When CdO [Fm-3m] is calculated with PBE, the heat of formation is -1.02 eV per atom. In the lab, it shows a formation enthalpy of -61.7 kcal/mol (monteponite, 298 K).
We ran LDA on ZrTi2C [P63/mmc, no. 194] and found that its heat of formation is -0.51 eV per atom.
When Cu2TlSe2 [I4/mmm, no. 139] is calculated with PBEsol, the heat of formation is -0.23 eV per atom. Measurements on Cu2TlSe2 (I4/mmm) find a formation enthalpy of -118.6 kJ/mol (298 K, EMF of cells with a Cu+ solid electrolyte).
When Ta2WMo [Immm] is calculated with PBEsol, the heat of formation is -0.09 eV per atom.